Compound; Symmetry; experimental value; Theory; Result
TaCo₆Zn; Fm3̄m; -; r²SCAN; "frequency of the lowest Γ-point optical mode 96 cm-1; frequency of the highest optical mode at q = 0 neglecting LO–TO splitting 280 cm-1"
B₂O₃-I; -; -; r²SCAN+rVV10; "frequency of the lowest Γ-point optical mode 128 cm-1; top of the phonon spectrum at Γ with the LO–TO correction applied 1591 cm-1"
Li₄IrO₄; I4/m; -; r²SCAN; frequency of the lowest Γ-point optical mode 178 cm-1
NiS₂; Pnnm; NiS2 (Pa-3): highest zone-centre phonon 490 cm⁻¹ (Raman); r²SCAN; "frequency of the lowest Γ-point optical mode 124 cm-1; frequency of the highest optical mode at q = 0 neglecting LO–TO splitting 496 cm-1"
VMn₃Al₂C₂; P6₃/mmc; -; r²SCAN; "frequency of the lowest Γ-point optical mode 96 cm-1; frequency of the highest optical mode at q = 0 neglecting LO–TO splitting 746 cm-1"
Sr₂CoPd₂Si; C2/m; -; r²SCAN; "frequency of the lowest Γ-point optical mode 33 cm-1; frequency of the highest optical mode at q = 0 neglecting LO–TO splitting 259 cm-1"
Ti₄Mn₆AlGe; P3̄m1; -; r²SCAN; "frequency of the lowest Γ-point optical mode 125 cm-1; frequency of the highest optical mode at q = 0 neglecting LO–TO splitting 444 cm-1"
TiVRu₄Ge₂; R3̄m; -; r²SCAN; "frequency of the lowest Γ-point optical mode 148 cm-1; frequency of the highest optical mode at q = 0 neglecting LO–TO splitting 286 cm-1"